orthorhombic Sb2Se3: calculated and measured properties

### Formation energy
| source | value | notes |
|---|---|---|
| MS2 | -0.253 eV/atom | calculated |
| AM05 | -0.256 eV/atom | calculated |
| r2SCAN-L | -0.278 eV/atom | calculated |
| PET-OMat-S+D3(BJ) (machine-learned potential) | -0.27 eV/atom | calculated |
| PET-OMat (a learned potential that was trained on PBE), at its own relaxed structure and not DFT's | -0.26 eV/atom | calculated |
| the RPA on formation and cohesion (on r2SCAN's orbitals) | -0.27 eV/atom | calculated |
| PBE0 | -0.27 eV/atom | calculated |
| PET-MAD (a learned potential that was trained on r2SCAN), at its own relaxed structure and not DFT's | -0.283 eV/atom | calculated |
| LDA | -0.246 eV/atom | calculated |
| r²SCAN | -0.287 eV/atom | calculated |
| MACE-MPA-0 (a learned potential that was trained on PBE), at its own relaxed structure and not DFT's | -0.271 eV/atom | calculated |
| PBE | -0.261 eV/atom | calculated |
| BEEF-vdW | -0.269 eV/atom | calculated |
| HSE06 | -0.268 eV/atom | calculated |
| lab | -127.6 kJ/mol, or -0.2645 eV/atom | formation enthalpy, orthorhombic, 298 K |
| lab | -30.5 kcal/mol, or -0.265 eV/atom | formation enthalpy, 298 K, high-temperature calorimetry |

### Pressure slope of the gap
| source | value | notes |
|---|---|---|
| r2SCAN+rVV10 | -88 meV/GPa | calculated |
| lab | -140 meV/GPa | - |

### Lattice thermal conductivity at 300 K
| source | value | notes |
|---|---|---|
| Boltzmann equation in r2SCAN+rVV10 | 1 W/(m K) | calculated |
| lab | 1 W/(m K) | thermal conductivity, 300 K |

### Static dielectric constant
| source | value | notes |
|---|---|---|
| r2SCAN+D3 | 72.2 | calculated |
| PBE+D3 | 85.9 | calculated |
| r2SCAN+rVV10 | 72.6 | calculated |
| PBEsol | 80.3 | calculated |
| revPBE+D3 | 89.7 | calculated |
| PBE | 64.7 | calculated |
| LDA | 87.6 | calculated |
| r2SCAN and r2SCAN+rVV10 | 16.3 | calculated |
| r²SCAN | 60.8 | calculated |
| r2SCAN+D4 | 69.5 | calculated |
| lab | 110 | 298 K, approximate, 10-16.5 GHz |

### Volume
| source | value | notes |
|---|---|---|
| rev-vdW-DF2 | 27.37 Å³/atom | calculated |
| HSE06 | 29.23 Å³/atom | calculated |
| PBEsol | 26.58 Å³/atom | calculated |
| rVV10 | 28.85 Å³/atom | calculated |
| r²SCAN | 29.3 Å³/atom | calculated |
| LDA | 26.08 Å³/atom | calculated |
| PBE+D3(BJ) | 26.35 Å³/atom | calculated |
| PBE0 | 29.53 Å³/atom | calculated |
| PET-OMATPES (a learned potential that was trained on r2SCAN), at its own relaxed structure and not DFT's | 28.98 Å³/atom | calculated |
| PET-OMat (a learned potential that was trained on PBE), at its own relaxed structure and not DFT's | 29.72 Å³/atom | calculated |
| PET-MAD-S 1.6+D3(BJ) (machine-learned potential) | 27.87 Å³/atom | calculated |
| PBE | 29.93 Å³/atom | calculated |
| MACE-MPA-0+D3(BJ) (machine-learned potential) | 27.38 Å³/atom | calculated |
| vdW-DF-cx | 26.69 Å³/atom | calculated |
| lab | 27.09 Å³/atom | diffraction |
| lab | 26.92 Å³/atom | diffraction |

### Cohesive energy
| source | value | notes |
|---|---|---|
| r²SCAN | 2.82 eV/atom | calculated |
| the RPA on formation and cohesion (on r2SCAN's orbitals) | 2.79 eV/atom | calculated |
| r2SCAN+rVV10 | 3.03 eV/atom | calculated |
| RPA, on the r2SCAN+rVV10 structure | 2.79 eV/atom | calculated |
| diffusion Monte Carlo, on the r2SCAN+rVV10 structure | 2.83 eV/atom | calculated |
| diffusion Monte Carlo on cohesion (with LDA's fixed nodes) | 2.8 eV/atom | calculated |
| PBE | 2.91 eV/atom | calculated |
| lab | 2.82 eV per atom | heats of formation |